{"formula": "monoclinic ordered In0.5Ga0.5P0.75As0.25", "sg": "Pm", "case": "+0.75% (001) biaxial strain", "xc": "DFT-LDA", "remark": "doubtful: the gap is so narrow that the bands may be crossed or inverted", "calculated smallest direct gap [eV]": 0.121}
{"formula": "Hf3S5Se", "sg": "Cm", "case": "+2.25% shear strain between [010] and [100]", "xc": "GGA-PBEsol", "calculated smallest direct gap [eV]": 0.950, "experimental value": "unstrained Hf3S5Se (alloy, P-3m1): band gap = 1.73 eV (300 K, optical absorption edge)"}
{"formula": "tetragonal SrGeTe2", "sg": "P4/mmm", "xc": "PET-OMAD-S (machine-learned potential)", "lowest optical phonon at the zone centre (negative if imaginary) [cm⁻¹]": -119.1}
{"formula": "hexagonal SrIn2", "sg": "P6/mmm", "xc": "r²SCAN", "remark": "doubtful: it relaxed to a cell whose proportions differ from the given one's by over 8%", "bulk modulus [GPa]": 27}
{"formula": "Hf4Pd2AgAu5", "sg": "I4mm", "case": "I4mm order with 50% unlike pairs", "xc": "MGGAC", "density of states within about 0.4 eV of the Fermi level [states/eV per atom]": 0.338}
{"formula": "TaMo3S8", "sg": "Imm2", "case": "on the lattice of TaMo3Se8", "xc": "r²SCAN+rVV10", "density of states within about 0.4 eV of the Fermi level [states/eV per atom]": 0.242}
{"formula": "triclinic KSeO4", "sg": "P-1", "case": "+2.25% uniaxial deformation along [100], cell otherwise fixed", "xc": "vdW-DF2", "calculated smallest direct gap [eV]": 3.378}
{"formula": "Sc2CoNiZn2", "sg": "Pmna", "xc": "GGA-PBEsol", "density of states within about 0.4 eV of the Fermi level [states/eV per atom]": 0.795, "energy relative to the Pmma order [meV/atom]": -0.618}